{"formula": "HfTiO4", "sg": "Pca21", "xc": "r2SCAN", "bulk modulus [GPa]": 156, "observed": "HfTiO4 (columbite-type (alpha-PbO2), disordered cations, Pbcn): bulk modulus = 147 GPa (ceramic, 300 K, high-pressure x-ray diffraction)"}
{"formula": "Ge3TeSe2", "sg": "Pnma", "xc": "r²SCAN+rVV10", "volume [Å³ per atom]": 25.4}
{"formula": "ScGa", "sg": "Pm-3m", "xc": "r²SCAN+rVV10", "bulk modulus [GPa]": 86}
{"formula": "DyNiSn", "sg": "Pnma", "xc": "r2SCAN", "resistivity at 300 K [μΩ cm]": 38.3}
{"formula": "VSiO3", "sg": "R-3", "case": "temperature: 300", "xc": "r²SCAN+U", "remark": "without scattering by spins", "lattice thermal conductivity in its best direction at 300 K by the Boltzmann equation in r2SCAN+U [W/(m K)]": 33.00, "mean lattice thermal conductivity with one isotope of each element at 300 K by the Boltzmann equation in r2SCAN+U [W/(m K)]": 32.51, "lattice thermal conductivity along a at 300 K by the Boltzmann equation in r2SCAN+U [W/(m K)]": 33.00, "lattice thermal conductivity along b at 300 K by the Boltzmann equation in r2SCAN+U [W/(m K)]": 33.00, "lattice thermal conductivity along c at 300 K by the Boltzmann equation in r2SCAN+U [W/(m K)]": 31.30}
{"formula": "CsHf4Zr6As8Te4", "sg": "P2/m", "xc": "r2SCAN", "formation energy [eV per atom]": -1.20}
{"formula": "Fe5NbO10", "sg": "P-1", "xc": "r²SCAN+U", "net magnetic moment [μB per atom]": 0.31}
{"formula": "Cu6Zn6Ge(001) slab", "sg": "I4/mmm", "xc": "r2SCAN", "surface energy [J/m²]": 0.86}